formula  symmetry  system  lab value  theory  remark  result
orthorhombic MnFe₃Ge₈  No. 21  -  -  LDA  -  d_max from Ge to its first coordination shell 3.076 angstrom
CdHgTe2  Pmc21  +3.6% uniaxial strain along [100]  -  r2SCAN  -  cell volume per atom 35.8 A^3/atom
cubic dimagnesium silicide  -  -  melting point 1375 K  r2SCAN  -  Tm 1405 K
rhombohedral yttrium monoaluminate  No. 167  +1.5% uniaxial strain along [0001]  -  PBEsol  -  average transverse strain -0.254 %
rhombohedral cadmium dichloride  No. 166  +3% shear strain between [0001] and [1-100]  unstrained CdCl2 (R-3m): band gap 6.4 eV (single crystal, near-normal-incidence reflectance)  HSE06@PBE  -  computed bandgap 4.66 eV
hexagonal carbon dioxide  No. 180  -  -  AM05  doubtful  directionally averaged hole effective mass (harmonic mean) 1.671 m0
monoclinic Cd₃HgTe₄  No. 6  -3% uniaxial strain along [010]  Cd0.75Hg0.25Te (alloy, F-43m): optical gap 1.03 eV (film, electrodeposited, annealed at 300 C, optical absorption)  HSE06@PBE  -  computed Eg (direct) 0.806 eV
trigonal CdZnSe₂  No. 156  -  -  optB88-vdW  without LO-TO splitting  top zone-centre optical mode 206 cm-1
monoclinic CoCuTe₄  No. 14  +1.5% biaxial strain in the (001) plane  -  PW91  -  cell volume per atom 23.3 A^3/atom
trigonal IrPtO₄  No. 164  -  -  PBE+D3(BJ)  -  B0 80 GPa
Cs2SnBr3I3  Fmm2  +2.25% biaxial strain in the (001) plane, other dimensions held  -  PBE  -  avg. NN distance rNN 3.080 angstrom; shortest I–neighbor distance in the first coordination shell 2.896 angstrom; d_max from I to its first coordination shell 2.903 angstrom
rock-salt TiN  Fm-3m  +1.6% uniaxial strain along [111], other dimensions held  -  LDA  -  electronic density of states near the Fermi level (within about 0.2 eV) 0.402 states/eV per atom; average vF 7.295 10⁵ m/s; energy difference ΔE with respect to the unstrained lattice 3.991 meV atom⁻¹; uniaxial stress (+ tensile, − compressive) 8.540 GPa
NbSSe  -  two-dimensional (2D) nanosheet, +1.5% uniaxial strain in its plane, at right angles to a shortest lattice vector  -  PBE  -  electronic density of states near the Fermi level (within about 0.2 eV) 0.946 states/eV per atom; energy difference ΔE with respect to the unstrained lattice 1.950 meV atom⁻¹; σ2D (uniaxial, tensile positive) 1.214 N/m
GeBi4Te7  P-3m1  -0.5% uniaxial strain along [0001]  unstrained GeBi4Te7 (P-3m1): band gap 0.21 eV (electrical resistivity)  WC  -  computed Eg (direct) 0.363 eV
SnSeTe  -  two-dimensional (2D) nanosheet, on the lattice of WSeTe  -  WC  -  vacuum work function 5.11 eV
rhombohedral InGa₄P₄Sb  No. 160  -0.5% uniaxial strain along [0001]  -  PBEsol  -  a 4.006 angstrom; lattice parameter c 48.93 angstrom; theoretical density 4.683 g/cm^3; avg. NN distance rNN 2.394 angstrom; shortest In–neighbor distance in the first coordination shell 2.494 angstrom; d_max from In to its first coordination shell 2.535 angstrom
trigonal lanthanum lutetium oxide  No. 156  -  LaLuO3 (perovskite, Pnma): optical gap 5.6 eV  WC  -  computed bandgap 4.15 eV
trigonal In₂GaN₂As  No. 156  -  -  LDA  -  formation energy per atom -0.17 eV atom⁻¹
tetragonal tungsten(IV) oxide  No. 136  on the lattice of SnO2  -  SCAN  -  electronic density of states near the Fermi level (within about 0.2 eV) 0.842 states/eV per atom
trigonal CdHgZn₂S₄  No. 156  +1% biaxial strain in the (10-10) plane  -  Stillinger-Weber (force field)  without LO-TO splitting  top zone-centre optical mode 442 cm-1
monoclinic chromous iodide  No. 4  +4.5% biaxial strain in the (010) plane  unstrained CrI2 (Cmc21): ordered moment 2.95 μB (for Cr, 8 K, time-of-flight neutron powder diffraction)  vdW-DF-C09  -  maximum local spin moment 3.802 Bohr magnetons
monoclinic Ge₃Si₃N₈  No. 5  -  -  PBEsol  -  computed bandgap 2.94 eV
tetragonal InLiSe  No. 123  -  -  r²SCAN+D3(BJ)  -  electronic density of states near the Fermi level (within about 0.2 eV) 0.322 states/eV per atom; average vF 7.228 10⁵ m/s
tetragonal SrPd₂As₂  No. 139  at 8 GPa  -  r2SCAN  -  cell volume per atom 18.5 A^3/atom